DFT results

compound & symmetry & case & measured & theory & remark & result \\
\hline
Rh$_{2}$GeAs & Pmc2$_{1}$ & - & - & rev-vdW-DF2 & doubtful: it includes the strain energy of another functional's geometry & energy of formation -0.54 eV per atom \\
AmBi & R-3m & - & - & PBEsol & - & shear modulus (Hill average) 19.70 GPa; Young's modulus (Hill average) 51.76 GPa; elastic constant C11 73.80 GPa; elastic constant C12 22.87 GPa; elastic constant C13 42.17 GPa; elastic constant C33 55.17 GPa \\
PbSi4O9 & C2 & - & - & PBEsol & - & volume 11.1 Å³ per atom \\
Ti2RuRh5 & I4/mmm & - & - & PET-OMAD-S (machine-learned potential) & - & volume 13.7 Å³ per atom \\
Heusler TiFe$_{2}$Ga & - & +1.5% equibiaxial strain in (001), other strain components zero & - & PBEsol & - & net moment 0.22 μB per atom \\
Kr (krypton) & Fm-3m & at 4.5 GPa & - & LDA & - & volume 28.9 Å³ per atom \\
Sc$_{2}$AlN$_{3}$ & Cmc2$_{1}$ & - & - & PET-OMAD-S (machine-learned potential) & - & lowest optical phonon at the zone centre (negative if imaginary) 216.0 cm⁻¹ \\
Zr$_{4}$VMo$_{5}$Ir$_{2}$ & Amm2 & - & - & r2SCAN & - & computed band gap 0.00 eV \\
AgCu$_{4}$NiIn$_{2}$ & Pm & - & - & PBEsol & - & volume 14.1 Å³ per atom \\
Y$_{2}$Pd$_{12}$BiAs & I4/mmm & - & - & r2SCAN & - & volume 16.8 Å³ per atom \\
montroydite (mercuric oxide) & Pnma & uniaxial strain ∥ [010]: -2.4% & HgO (Pnma): a = 6.613, b = 5.521, c = 3.522 Å (diffraction, on the paper's own axes); unstrained HgO (montroydite, Pnma): density = 11.193 g/cm³ (from X-ray cell) & r²SCAN+D3(BJ) & - & lattice constant a 6.717 Å; lattice constant b 5.360 Å; lattice constant c 3.558 Å; density 11.23 g/cm³; mean distance to the nearest neighbour 2.060 Å; shortest distance from O to its first shell of neighbours 2.060 Å \\
Sn$_{3}$In$_{2}$Se$_{3}$Te$_{3}$ & C2/m & - & - & MACE-MPA-0 (machine-learned potential) & - & energy of formation -0.32 eV per atom \\
Y3NiCd2 & P-3m1 & - & - & PBEsol & - & density of states within about 0.2 eV of the Fermi level 0.656 states/eV per atom \\
Ca$_{3}$NiN$_{2}$O & P4/mmm & - & - & LDA & not the ground state & net moment 0.21 μB per atom \\
Li$_{2}$SrGeSe$_{4}$ & I-42m & - & - & HSE06 & - & lattice constant a 6.894 Å; lattice constant c 8.140 Å; density 4.207 g/cm³; mean distance to the nearest neighbour 2.521 Å; shortest distance from Sr to its first shell of neighbours 3.245 Å; longest distance from Sr to its first shell of neighbours 3.330 Å \\
palladosilicide (palladium silicide) & - & [11-20] axis strained by +1.5%, remaining dimensions unchanged & unstrained Pd2Si (P-62m): band gap = 0 eV (a metal, no gap) & TM & - & computed band gap 0.00 eV \\